DFT results

formula; symmetry; experimental value; method; result
Rb2Pd2Hg; R-3m, No. 166; -; r2SCAN+rVV10; "resistivity–mean free path product along the worst axis 46.0 ×10⁻¹⁶ Ω m²; degree of transport spin polarisation -12 %"
CaCeBi; I4/mmm, No. 139; -; r2SCAN+rVV10; E_f -0.85 eV/atom
Sr2Pb; Pnma, No. 62; volume = 38.47 Å³/atom (diffraction); DFT (r2SCAN); volume 39.1 A^3/atom
C16H20Cl2CuN4O10; P-1, No. 2; -; r2SCAN+rVV10; "C11 28.3 GPa; C12 10.5 GPa; C13 9.4 GPa; C22 38.0 GPa; C23 10.5 GPa; C33 36.3 GPa"
Mg3Au4Ga2; C2/m, No. 12; -; DFT (r2SCAN); "⟨q_Bader⟩(Mg) 1.62 e; ⟨q_Bader⟩(Au) -1.41 e; ⟨q_Bader⟩(Ga) 0.38 e"
Sc4ZrPd; P4/mmm, No. 123; -; DFT (r2SCAN); modulus of hydrostatic compression 71.8 GPa
BaSrAgGe; F-43m; -; DFT (r2SCAN); "5p orbital population per Ba atom (occupied states) 6.0; centroid of the occupied Ba 5p PDOS (E_F = 0) -13.38 eV; 4d orbital population per Ag atom (occupied states) 9.9; centroid of the occupied Ag 4d PDOS (E_F = 0) -4.44 eV; 4s orbital population per Ge atom (occupied states) 1.8; centroid of the occupied Ge 4s PDOS (E_F = 0) -7.24 eV"
TaNbInC; P-6m2; -; DFT (r2SCAN); E_f -0.50 eV/atom
Y3Cu3Ga; C2/m, No. 12; -; DFT (r2SCAN); "interband part of Im ε(ω) at a photon energy of 0.5 eV 82; interband part of Im ε(ω) at a photon energy of 0.75 eV 61; interband part of Im ε(ω) at a photon energy of 1 eV 41; interband part of Im ε(ω) at a photon energy of 1.25 eV 28; interband part of Im ε(ω) at a photon energy of 1.5 eV 22; interband part of Im ε(ω) at a photon energy of 2 eV 13"
Ti4MoIr5; P4/mmm, No. 123; -; DFT (r2SCAN); "average atomic basin volume of titanium from Bader analysis 8.9 Å^3; average atomic basin volume of molybdenum from Bader analysis 13.2 Å^3; average atomic basin volume of iridium from Bader analysis 19.9 Å^3"
Hf6ZnC4; Cmcm, No. 63; -; DFT (r2SCAN); "EFG V_zz (Zn) 1.96 ×10²¹ V/m²; quadrupole asymmetry parameter for zinc 0.92; size of the Zn NMR quadrupolar coupling C_Q 5.78 MHz; highest Zn NQR frequency 1.55 MHz"
Cs4NaHg3F12; Im-3m, No. 229; -; DFT (r2SCAN); compression modulus 46 GPa